DFT results

Calculations on Rb₃K₃Hg₃Te₂Se (Imm2) (external pressure of 3 GPa) with r2SCAN+SOC yield an average volume per atom of 32 Å^3/atom.

Calculations on BeZnSnPbAs₄ (I4̄) with r²SCAN yield an average volume per atom of 24 Å^3/atom.

As measured, unstrained CaO (Fm-3m) has a highest zone-centre phonon of 311 cm⁻¹. Calculations on rock-salt CaO (Fm-3m) (-3% uniaxial strain along [110]) with rigid-ion Morse (force field) (remark: without LO-TO splitting) yield a maximum zone-center phonon frequency (no LO-TO splitting) of 421 1/cm.

Calculations on Sc₂Pd₂ZnAu (Amm2) with PET-MAD-S 1.6 (machine-learned potential) yield an average volume per atom of 17 Å^3/atom.

Calculations on BeMgCd₂Se₄ (P4̄2m) with AM05 yield a calculated electronic band gap of 1.5 eV.

Calculations on RbAuSeS (Pmc2₁) with GGA-PBEsol yield an average volume per atom of 27 Å^3/atom.

With HSE, we obtain for MoPt₂ (Immm) (-1.6% biaxial strain parallel to (100)) a DOS near EF (about ±0.2 eV) of 0.472 states/eV per atom, a mean magnitude of the group velocity on the Fermi surface of 6.482 10⁵ m/s, a total energy per atom referenced to zero strain of 14.50 meV/atom and a direction-averaged in-plane stress σip (positive for tension) of -10.03 GPa.

With SCAN+rVV10, we obtain for RuGa₂ (Fddd) an average volume per atom of 14 Å^3/atom.

Calculations on Pd₈Te (I4/mmm) (-2% uniaxial strain parallel to [001]) with GGA-PBEsol yield an average volume per atom of 15 Å^3/atom.

Calculations on RbLi₂BiBr₃Cl₃ (P1) (-0.5% biaxial strain parallel to (100)) with r²SCAN yield a first-shell Rb bond distance (max.) of 3.570 Å and a (100) out-of-plane strain of 0.383 %.

With mBEEF, we obtain for Ag₂HgGeS₄ (I4̄2m) (biaxially strained by -3% in the (001) plane, cell otherwise fixed) a total energy per atom referenced to zero strain of 18.95 meV/atom and a direction-averaged in-plane stress σip (positive for tension) of -4.503 GPa.

Calculations on HfZr₂N (C2) with HSE12s yield an average volume per atom of 18 Å^3/atom.

With HISS, we obtain for Ba₃FeBi₂O₉ (P3̄m1) (shear strain of +6.75% between the [112̄0] and [11̄00] directions) a calculated electronic band gap of 0.0 eV.

Calculations on ordered PbSe₀.₅Te₀.₅ (Pmm2) with r²SCAN yield a lowest zone-center optical phonon frequency (negative if imaginary) of -43.67 1/cm.

Calculations on LiIrBiAsO₆ (R3) with MACE-MPA-0 (machine-learned potential) yield an average volume per atom of 13 Å^3/atom.

Calculations on Ga₅P₂As₂Sb (R3m) with evGW@r2SCAN yield a calculated electronic band gap of 0.9 eV.

Calculations on TaTiSi₂As₂ (P4mm) with r²SCAN yield a ρλ along the c-axis of 56.27 10⁻¹⁶ Ω m².

With GGA-PBEsol, we obtain for BaSr3SbBr5 (Imm2) (-0.8% biaxial strain in the (010) plane) a total energy per atom referenced to zero strain of 0.767 meV/atom and a direction-averaged in-plane stress σip (positive for tension) of -0.429 GPa.

Calculations on Zr₃Ru₃Ir₃Al₂In (Imm2) with GGA-PBEsol yield a DOS near EF (about ±0.4 eV) of 0.165 states/eV per atom, a highest Gamma-point phonon wavenumber of the calculated cell of 311.8 1/cm and an alloy formation enthalpy from the F4̄3m parent compounds ZrRuIrAl and ZrRuIrIn of 3.374 meV/atom.

With r2SCAN+SOC, we obtain for InGa₂AlP₄ (I4̄2m) an E_f of -0.5 eV atom⁻¹.

With GGA-PBEsol, we obtain for ordered Ga₀.₅In₀.₅S (R3m) a Hill-averaged shear modulus GH of 24.16 GPa, a Hill Young's modulus EH of 62.04 GPa, a single-crystal elastic constant C11 of 88.60 GPa, a single-crystal elastic constant C12 of 38.10 GPa, a single-crystal elastic constant C13 of 25.06 GPa and a single-crystal elastic constant C33 of 79.54 GPa.

With TM, we obtain for Ir3In2Al (P4/mmm) (+2.4% biaxial strain in the (001) plane) a DOS near EF (about ±0.2 eV) of 0.323 states/eV per atom, a total energy per atom referenced to zero strain of 13.95 meV/atom and a direction-averaged in-plane stress σip (positive for tension) of 5.582 GPa.

With LMBJ, we obtain for SrZnOTe (P6₃mc) (+1.5% biaxial strain parallel to (101̄0)) a calculated Eg^dir of 3.214 eV.

Calculations on LuBrI₂ (P2₁/m) with HSE yield an electron band mass of 0.81 m_0.